Calculated properties

Calculations on CsMnF3 [Pm-3m] (in the CsTiF3 lattice) with DFT (r2SCAN) yield a net spin moment of 1.00 μ_B/atom.
With DFT (PBEsol), we obtain for Al4P3As [R3m] a CBM effective mass of 0.32 m_0.
Calculations on NaLaSn2S6 [P4/mmm] with WC yield a DOS within ~0.2 eV of E_F of 0.197 states/eV per atom.
Calculations on MgSnO3 [Pnma] with HSE06@PBE yield a calculated minimum direct band gap of 3.867 eV.
Calculations on Ga2PAs [Cm] (-1.6% [001] uniaxial strain) with DFT (PBEsol) yield a length of lattice vector a of 14.63 Å, a b-axis length of 3.924 Å, a c of 9.190 Å, a ρ_calc of 4.813 g cm⁻³, a mean nearest-neighbor separation of 2.371 Å and a shortest Ga–neighbor distance in the first coordination shell of 2.342 Å.
With MACE-MPA-0 (machine-learned potential), we obtain for Sc3InGa2N6 [Cm] (biaxially strained by +1.5% in the (001) plane, cell otherwise fixed) an elastic strain energy of 6.366 meV/atom and an average in-plane stress (σ_xx + σ_yy)/2 (tensile > 0) of 5.880 GPa.
Calculations on a two-dimensional crystal of CdPSe3 (biaxial in-plane strain ε = +2%) with DFT (r2SCAN) (remark: doubtful) yield a VBM depth below vacuum of 6.02 eV.
Calculations on YSc2N3 [P-3m1] (ε_biax = -2.4% in the (0001) plane) with DFT (PBE) yield a length of lattice vector a of 3.211 Å, a c of 8.140 Å, a ρ_calc of 5.045 g cm⁻³, a mean nearest-neighbor separation of 2.282 Å, a shortest N–neighbor distance in the first coordination shell of 2.264 Å and a maximum first-shell bond length around nitrogen of 2.364 Å.
Calculations on wurtzite AlAs (ε_biax = -2% in the (10-10) plane) with AM05 (remark: without LO-TO splitting) yield a highest-frequency Γ mode without LO–TO splitting of 373 cm-1. In the lab, unstrained AlAs (zinc blende, F-43m) shows a highest zone-centre phonon of 363 cm⁻¹ (Raman).
Calculations on 1T-SnS2 (under +3.6% shear between [1-100] and [0001]) with vdW-DF-cx yield a calculated band gap E_g of 0.87 eV. In experiments on unstrained SnS2 (CdI2 type, berndtite, P-3m1), the band gap is 2.2 eV.
With DFT (PBE), we obtain for Ni2In-type CaH2 an E_form of -0.50 eV per atom. Experimentally, CaH2 (Pnma) has a formation enthalpy of -181 kJ/mol.
With PET-OMAD-S (machine-learned potential), we obtain for Li8S3O [Pm-3m] (ε_biax = +0.75% in the (001) plane) an elastic strain energy of 0.508 meV/atom and an average in-plane stress (σ_xx + σ_yy)/2 (tensile > 0) of 0.814 GPa.
Calculations on Sc2Ti2O7 [C2/m] (biaxially strained by +1.5% in the (010) plane, cell otherwise fixed) with DFT (r2SCAN) yield an elastic strain energy of 5.971 meV/atom and an average in-plane stress (σ_xx + σ_yy)/2 (tensile > 0) of 5.153 GPa.
With PET-OMat-S (machine-learned potential), we obtain for LiTlSnSb2 [P-4m2] an E_form of -0.09 eV per atom.
Calculations on Dy2Hf2O7 pyrochlore (+1.5% [110] uniaxial strain) with DFT (PBEsol) (remark: doubtful) yield an elastic strain energy of -10.56 meV/atom.
With r²SCAN+rVV10, we obtain for Zn5Mg3O8 [C2/m] (at 1 GPa) a calculated minimum direct band gap of 3.262 eV.
With DFT (PBE), we obtain for Pr4Cr3C6 [R-3m] a V/N of 15.4 Å³ per atom.
Calculations on Pt2GeSi [P21/m] (biaxially strained by +1% in the (001) plane, cell otherwise fixed) with DFT-LDA yield a calculated band gap E_g of 0.00 eV.
With PBE+U, we obtain for Ca2MnGeO5 [Cm] a net spin moment of 0.18 μ_B/atom.
With DFT (PBEsol), we obtain for gamma-TiCu [P4/nmm] (ε_biax = +0.75% in the (110) plane) a DOS within ~0.2 eV of E_F of 0.603 states/eV per atom, a mean Fermi velocity ⟨v_F⟩ of 3.826 10⁵ m/s, an elastic strain energy of 1.181 meV/atom and an average in-plane stress (σ_xx + σ_yy)/2 (tensile > 0) of 2.005 GPa.
With CHGNet 0.3.0 (machine-learned potential), we obtain for Hf3Pt [P63/mmc] (at p = 5 GPa) a V/N of 19.2 Å³ per atom.
Calculations on HfO2 [Pca21] (-2.4% [010] uniaxial strain) with PET-MAD-S 1.6 (machine-learned potential) yield a V/N of 11.0 Å³ per atom. As measured, unstrained HfO2 (P21/c) has a volume of 11.53 Å³/atom (diffraction).
Calculations on Sc3InAlN5 [R3m] (ε_biax = +1% in the (0001) plane) with PET-OMat-S+D3(BJ) (machine-learned potential) yield an elastic strain energy of 3.054 meV/atom and an average in-plane stress (σ_xx + σ_yy)/2 (tensile > 0) of 4.465 GPa.
With DFT (PBEsol), we obtain for MgS [P63mc] a ρ_calc of 2.078 g cm⁻³, a mean nearest-neighbor separation of 2.445 Å, a length of lattice vector a of 4.003 Å, a c of 19.48 Å and a ⟨d_NN⟩ (Mg site, 4-fold coordination) of 2.446 Å. In experiments on MgS (Fm-3m), the density is 2.68 g/cm³ (pycnometry).
Calculations on SrPbRu2O6 [I-42m] (+1% biaxial strain in the (001) plane) with WC yield a DOS within ~0.2 eV of E_F of 0.561 states/eV per atom, a spin polarization around the Fermi energy of -27.54 % and a largest local spin magnetic moment μ_spin of 1.131 μ_B.
Calculations on anatase TiO2 [I41/amd] (started as anatase) with GW (G0W0@PBE) yield a calculated band gap E_g of 3.58 eV. When it is measured, the band gap is 3.2 eV (anatase, bulk).
Calculations on FePO4 [Cmcm] (+2% biaxial strain in the (001) plane, other dimensions held) with DFT (PBEsol) (remark: doubtful: the average over energy may be far from the value at the Fermi level itself, and can even change the other way) yield a DOS within ~0.4 eV of E_F of 0.238 states/eV per atom and a spin polarization around the Fermi energy of -14.67 %.
With DFT (PBEsol), we obtain for CrTiCN [Cm] (ε_biax = -2.4% in the (001) plane) a net spin moment of 0.00 μ_B/atom.
With DFT (r2SCAN), we obtain for ScMnBC [P4mm] a DOS within ~0.2 eV of E_F of 0.351 states/eV per atom, a spin polarization around the Fermi energy of -9.17 % and a largest local spin magnetic moment μ_spin of 2.216 μ_B.
With MACE-MPA-0 (machine-learned potential), we obtain for LiAlPtSn [F-43m] a V/N of 16.6 Å³ per atom.
Calculations on CoMnO3 [R-3] (ε_biax = -0.8% in the (0001) plane) with DFT (PBEsol) (remark: not the ground state) yield a net spin moment of 1.17 μ_B/atom. When unstrained CoMnO3 (ilmenite, R-3) is measured, the saturation moment per atom is 0.144 μB (extrapolated to 0 K and infinite field).
With revPBE, we obtain for Y4P2Te3 [P-43m] (remark: doubtful: it includes the strain energy of another functional's geometry) an E_form of -0.85 eV per atom.